{"compound": "Mn₃Ni₉Cd₈In", "space_group": "Pm", "method": "DFT (r2SCAN)", "remark": "the magnetic order is undecided", "largest local moment [Bohr magnetons]": 3.68, "magnetization [T]": 0.51, "Fermi-level spin polarization magnitude [%]": 2, "min(E_non-FM) − EFM [meV per magnetic atom]": 3}
{"compound": "Sc₂IF₅", "space_group": "P4/mmm", "method": "DFT (r2SCAN)", "density ρ [g/cc]": 3.26, "decomposition energy (negative if stable) [meV per atom]": 39, "atomization energy per atom [eV/atom]": 5.46}
{"compound": "Sc2WO6", "space_group": "C2/c", "method": "DFT (r2SCAN)", "atomic volume [Å^3/atom]": 10.8}
{"compound": "Ni3Cu6Ag2Au2Al6", "space_group": "I4/mmm", "method": "DFT (r2SCAN)", "enthalpy of formation [eV/atom]": -0.33}
{"compound": "PdCu₄₇Ge₆(001) surface", "space_group": "P1", "method": "the study of adsorption in HSE06 (starting from r²SCAN's structures)", "remark": "on one of two sides that nearly tie", "E_ads(H) from HSE06 [eV]": 0.35, "HSE06 adsorption energy difference E_ads(H) − E_ads(CO) [eV]": 0.86}
{"compound": "2H-tungsten disulfide", "space_group": "P6₃/mmc", "method": "r²SCAN+rVV10", "calculated Eg^dir [eV]": 1.90, "expt.": "smallest direct gap 1.97 eV (spectroscopic ellipsometry)"}
{"compound": "HgTe₇", "space_group": "P3₁21", "method": "r²SCAN+rVV10", "enthalpy of formation [eV/atom]": -0.03}
{"compound": "HfZrSe₃S", "space_group": "P3m1", "method": "hybrid DFT (HSE06)", "enthalpy of formation [eV/atom]": -1.60}
{"compound": "Sr₄SbTe₂Br", "space_group": "I4/mmm", "method": "hybrid DFT (HSE06)", "calculated Eg^dir [eV]": 1.73, "calculated band gap in the presence of spin-orbit coupling [eV]": 1.56}
{"compound": "BaSrTa₂O₇", "space_group": "Immm", "method": "DFT (r2SCAN)", "atomic volume [Å^3/atom]": 14.4, "expt.": "volume 14.35 Å³/atom (diffraction)"}
{"compound": "BeIn₂S₄", "space_group": "I4̄", "method": "hybrid DFT (HSE06)", "total magnetic moment per atom [Bohr magnetons per atom]": 0.00}
{"compound": "wolframite nickel tungstate", "method": "r²SCAN+U", "atomic volume [Å^3/atom]": 10.7, "expt.": "volume 10.65 Å³/atom (diffraction)"}
{"compound": "W₁₈TcS₃₅", "space_group": "P3m1", "method": "r²SCAN+rVV10", "density ρ [g/cc]": 7.77, "decomposition energy (negative if stable) [meV per atom]": 55, "atomization energy per atom [eV/atom]": 5.75}
{"compound": "Co₄Be₃Ge", "space_group": "Im3̄m", "method": "DFT (r2SCAN)", "density ρ [g/cc]": 7.46, "decomposition energy (negative if stable) [meV per atom]": 17, "atomization energy per atom [eV/atom]": 4.44, "density of states at the Fermi level [per eV per atom]": 0.33}
{"compound": "Li₆MgTe₄(100) surface", "space_group": "P4̄m2", "method": "DFT (r2SCAN)", "surface energy [J m⁻²]": 0.38}
{"compound": "LaAuO₂", "space_group": "R3̄m", "method": "hybrid DFT (HSE06)", "total magnetic moment per atom [Bohr magnetons per atom]": 0.00}
{"compound": "beta-aluminum telluride", "system": "Sb_Te center", "method": "the study of a defect (r²SCAN+rVV10, along one configuration coordinate)", "room-temperature spectral width of the acceptor emission [eV]": 0.24, "Huang–Rhys parameter S of the defect center": 5.1}
{"compound": "CdZnSeS", "space_group": "Pmn21", "method": "DFT (r2SCAN)", "enthalpy of formation [eV/atom]": -0.84}
{"compound": "W₂Mo₂C₃", "space_group": "Pmn2₁", "method": "DFT (r2SCAN)", "total magnetic moment per atom [Bohr magnetons per atom]": 0.00}
{"compound": "Zr₃Ta₃C", "space_group": "Fd3̄m", "method": "DFT (PBEsol)", "density ρ [g/cc]": 11.05, "decomposition energy (negative if stable) [meV per atom]": 100, "density of states at the Fermi level [per eV per atom]": 1.26}
{"compound": "Si3O3N2", "space_group": "Cmc21", "system": "(010) surface", "method": "DFT (r2SCAN)", "surface energy [J m⁻²]": 2.18}
{"compound": "NiCu₇", "space_group": "Fm3̄m", "method": "DFT (r2SCAN)", "total magnetic moment per atom [Bohr magnetons per atom]": 0.00}
{"compound": "Ag₄PbMg₁₃In₂Te₂₀", "space_group": "I4̄", "method": "r²SCAN+rVV10", "enthalpy of formation [eV/atom]": -0.73}
{"compound": "cubic BaSnO3", "space_group": "Pm-3m", "method": "DFT (PBEsol)", "modulus of rigidity [GPa]": 97, "Young's modulus E [GPa]": 239, "expt.": "shear modulus 99.9 GPa (polycrystal, 95% dense, ultrasonic pulse-echo), Young's modulus 244 GPa (cubic, ceramic, 298 K, about 95% dense)"}